First-principles data

We ran r2SCAN meta-GGA on cubic NaCa2In [No. 225] and found that its volume is 31 Å³/atom.
We ran r2SCAN meta-GGA on tetragonal Ti3NiSi8 [No. 123] and found that its volume is 15 Å³/atom.
We ran r2SCAN+rVV10 on stibnite (Sb2S3) [Pnma] and found that its volume is 26 Å³/atom. In experiments on it, the volume is 24.25 Å³/atom (diffraction).
We ran DFT (PBE) on monoclinic YSbF8 [No. 15] and found that its volume is 18 Å³/atom.
We ran DFT (PBE) on monoclinic LaCo6 [No. 12] and found that its volume is 15 Å³/atom.
When Ti5Nb8 [I4/m] is calculated with DFT (PBE), the volume is 18 Å³/atom.
We ran r2SCAN+rVV10 on orthorhombic BaMgSiS4 [No. 23] and found that its volume is 26 Å³/atom.
When trigonal CaZn2As2 [No. 164] is calculated with DFT (PBE), the volume is 21 Å³/atom. As measured, CaZn2As2 (P-3m1) has a volume of 21.03 Å³/atom (diffraction).
When tetragonal AgCd2GaTe4 [No. 82] is calculated with HSE06 hybrid DFT, the volume is 33 Å³/atom.
When tetragonal MoFeCo4Ga2 [No. 141] is calculated with r2SCAN meta-GGA, the volume is 12 Å³/atom.
We ran r2SCAN+rVV10 on triclinic Bi4O5Te [No. 1] and found that its volume is 19 Å³/atom.
When KLuCo2O5 [P4/mmm] is calculated with r2SCAN+U, the volume is 12 Å³/atom.
When SrCu2Mn2S4 [P2/m] is calculated with r2SCAN meta-GGA, the volume is 21 Å³/atom.
When La(CN)3 [P63/m] is calculated with r2SCAN meta-GGA, the volume is 20 Å³/atom.
We ran vdW-DF3-opt2 on KCuSe [P63/mmc] and found that its volume is 24 Å³/atom. In the lab, it shows a volume of 24.06 Å³/atom (diffraction).
We ran r2SCAN meta-GGA on orthorhombic Hf2Zr [No. 51] and found that its volume is 22 Å³/atom.